| compound | symmetry | system | method | remark | highest zone-center phonon [cm-1] | lab value |
|---|---|---|---|---|---|---|
| PdPt3SiGe3 | Pm | - | SevenNet-0 (machine-learned potential) | without LO-TO splitting | 298 | - |
| tetragonal MgZnO2 | P-4m2 | +1% biaxial strain in the (001) plane, other dimensions held | PBE | without LO-TO splitting | 499 | - |
| orthorhombic GeSiO4 | Cmmm | -2% uniaxial strain along [100] | PBEsol | without LO-TO splitting | 896 | - |
| ZrSnSe4 | P2/m | - | PBE+D3(BJ) | without LO-TO splitting | 244 | - |
| tetragonal RbZn4As3 | P4/mmm | +0.75% biaxial strain in the (001) plane | r2SCAN | without LO-TO splitting | 229 | - |
| monoclinic arsenic trisulfide | C2/m | on the lattice of As2Se3 | PBE+D3(BJ) | without LO-TO splitting | 343 | - |
| BVO4 | I-4 | +0.8% uniaxial strain along [110] | PBEsol | without LO-TO splitting | 1083 | - |
| wurtzite GaN | P63mc | - | PET-OMAD-S+D3(BJ) (machine-learned potential) | without LO-TO splitting | 690 | highest zone-centre phonon = 692 cm⁻¹ (300 K, inelastic x-ray scattering) |
| AgHfS2 | R3m | - | SevenNet-l3i5 (machine-learned potential) | without LO-TO splitting | 291 | - |
| Ga2TeSe | - | nanosheet, -1% uniaxial strain along a shortest lattice vector | PET-OMat-S (machine-learned potential) | without LO-TO splitting | 280 | - |
| orthorhombic SiGe | Pmna | +3% shear strain between [100] and [010] | GFN1-xTB (tight binding) | without LO-TO splitting | 438 | Si0.5Ge0.5 (diamond-type random alloy, Fd-3m): highest zone-centre phonon = 490 cm⁻¹ (film, 300 K, Raman scattering) |
| cubic carbon | Fd-3m | -1% biaxial strain in the (001) plane | PBE+D3(BJ) | without LO-TO splitting | 1332 | unstrained C (diamond, Fd-3m): highest zone-centre phonon = 1332 cm⁻¹ (single crystal, T2g, Raman) |